Calculated properties

PET-OMAD-S (machine-learned potential) predicts that monoclinic AlO4W [C2/m] has a shear modulus (Hill average) of 142.4 GPa, a Young's modulus (Hill average) of 357.8 GPa, a Poisson's ratio (Hill average) of 0.256, a longitudinal speed of sound in a polycrystal of 7.532 km/s, a transverse speed of sound in a polycrystal of 4.312 km/s and an elastic Debye temperature of 663.6 K.

GFN1-xTB (tight binding) gives cubic Ag7Sn [Fm-3m] a lowest optical phonon at the zone centre (negative if imaginary) of 71.18 cm⁻¹.

r2SCAN gives triclinic Br5ClGa2Rb2 [P1] a density of 3.408 g/cm³, a mean distance to the nearest neighbour of 2.571 Å, a lattice constant a of 7.378 Å, a lattice constant b of 7.393 Å, a lattice constant c of 8.403 Å and a mean distance from Cl to its nearest neighbour of 2.247 Å.

PBEsol predicts that tetragonal YZn2Zr [P4/mmm] has a resistivity times mean free path, ρλ (mean over directions) of 16.50 10⁻¹⁶ Ω m², a resistivity times mean free path, ρλ (in the basal plane) of 14.92 10⁻¹⁶ Ω m², a resistivity times mean free path, ρλ (along c) of 20.95 10⁻¹⁶ Ω m², a Poisson's ratio (Hill average) of 0.314, a longitudinal speed of sound in a polycrystal of 4.577 km/s and a transverse speed of sound in a polycrystal of 2.382 km/s.

SevenNet-l3i5+D3(BJ) (machine-learned potential) gives monoclinic F6InSb [C2/m] a formation energy of -2.44 eV/atom.

r2SCAN+rVV10 gives orthorhombic MnPt [Pmma] a density of states within about 0.4 eV of the Fermi level of 0.373 states/eV per atom and a largest spin moment on one atom of 4.128 μB. When MnPt (P4/mmm) is measured, the ordered moment is 4.3 μB (for Mn, atomically ordered).

MS0 predicts that Mg2Zn2S3Te [P3m1] has a calculated band gap of 0.77 eV.

r2SCAN+rVV10 gives 2H-MoTe2 [P63/mmc] (+0.75% uniaxial strain along [1-100]) a volume of 25.9 Å³/atom. When unstrained MoTe2 (P63/mmc) is measured, the volume is 24.96 Å³/atom (diffraction).

PBE0 gives tetragonal GeP4SiZn2 [I-4] (on the lattice of Zn2GeSiAs4) a calculated band gap of 2.43 eV.

mBEEF gives rhombohedral Nb3Ta2W [R-3m] a volume of 17.7 Å³/atom.

PBEsol+D3(BJ) gives cubic Ag5Ca [F-43m] a density of states within about 0.2 eV of the Fermi level of 0.421 states/eV per atom.

HSE06 predicts that orthorhombic Ag2HgS2Se2Sn [Fmm2] has a formation energy of -0.33 eV/atom.